Simulation summary

PBEsol+SOC gives AgCu (Pm-3m) a mean atomic volume of 14 A^3/atom.

hybrid DFT (HSE06) predicts that Mg3Sc3Zn2Al (P-62m) has a bulk elastic modulus of 62 GPa.

DFT (r2SCAN) predicts that Hf2WPd (P4/mmm) (+4.5% uniaxial strain along [110], other dimensions held) has a min. optical phonon freq. at Γ (imag. as negative) of 77.49 cm^-1.

DFT (r2SCAN) gives Mg2GeS4 (I-42m) a calculated energy gap of 3.3 eV.

DFT (r2SCAN) predicts that Mg2Zn4SSe2Te3 (Pm) has a mean atomic volume of 26 A^3/atom.

DFT (PBEsol) predicts that Mg4SSe2Te (P-4m2) has a static k value of 7.

hybrid DFT (HSE06) predicts that NbW2Si6 (C222) has a density of states N(E) averaged over approximately EF ± 0.2 eV of 0.194 states/eV per atom.

DFT (PBEsol) predicts that InAl4Sb5 (I-4m2) (remark: without LO-TO splitting) has a top zone-centre optical mode of 328 cm^-1.

DFT (r2SCAN) gives FrAg3S2 (P-3m1) a ΔHf of -0.5 eV per atom.

vdW-DF2 predicts that NbW3 (Immm) has a density of states N(E) averaged over approximately EF ± 0.2 eV of 0.431 states/eV per atom and an energy difference ΔE with respect to the Fm-3m phase of 8.34 meV atom⁻¹.

AM05+SOC predicts that SrIrFeB2 (I-4m2) has a magnetic moment of 0.1 μB per atom.

r2SCAN+D3(BJ)-ATM predicts that rutile TiO2 (P42/mnm) (+5.4% shear strain between [110] and [001]) (remark: without LO-TO splitting) has a top zone-centre optical mode of 819 cm^-1. In experiments on unstrained TiO2 (P42/mnm), the highest zone-centre phonon is 828 cm⁻¹ (300 K, polarised Raman).

DFT (PBEsol) predicts that CoNiCuAl3 (P3m1) (+1.6% biaxial strain in the (11-20) plane) has a mean atomic volume of 12 A^3/atom.

DFT-LDA gives SrCa2CuN (P4/mmm) (remark: doubtful: it includes the strain energy of another functional's geometry) a ΔHf of -0.5 eV per atom.

DFT (r2SCAN) predicts that germanium(IV) sulfide (GeS2) (Fdd2) (+3% shear strain between [001] and [010]) has a static k value of 6.

DFT (PBEsol) gives RbScHgBr6 (P312) a ΔHf of -1.5 eV per atom.

DFT (r2SCAN) predicts that anatase-type zirconium dioxide (at 8 GPa) has a mean atomic volume of 14 A^3/atom. In experiments on ZrO2 (P21/c) at ambient pressure, the volume is 11.88 Å³/atom (diffraction).

DFT (r2SCAN) predicts that NaCuC2 (P4/mmm) (-0.5% uniaxial strain along [100]) (remark: without LO-TO splitting) has a top zone-centre optical mode of 2001 cm^-1.

SCAN+rVV10 predicts that Ga4SeS3 (Cm) has an electron effective mass of 0.20 m₀.

PET-MAD-S 1.6 (machine-learned potential) predicts that Zr3ScV4Ge4 (I4mm) has a ΔHf of -0.7 eV per atom.

DFT (r2SCAN) predicts that K3NaSiCN4 (Cm) has a mean K–neighbor distance (5 nearest neighbors) of 2.862 Å and a mean Na–neighbor distance (5 nearest neighbors) of 2.777 Å.

DFT (r2SCAN) gives Heusler Co2MnGa (Fm-3m) (-0.8% uniaxial strain along [110]) a D_calc of 8.839 g cm⁻³, a mean NN distance of 2.449 Å, a shortest Ga–neighbor distance in the first coordination shell of 2.449 Å, a maximum first-shell Ga–neighbour separation r_max of 2.461 Å and an average strain perpendicular to the loading direction of 0.217 %.

DFT (r2SCAN) gives SrAuAs (P-6m2) (on the lattice of SrAuP) a mean NN distance of 2.755 Å and an average of the 3 shortest interatomic distances from the As site of 2.504 Å.

DFT (r2SCAN) predicts that LiCa2PSe (P4/mmm) (-1.5% biaxial strain in the (001) plane) has a mean atomic volume of 25 A^3/atom.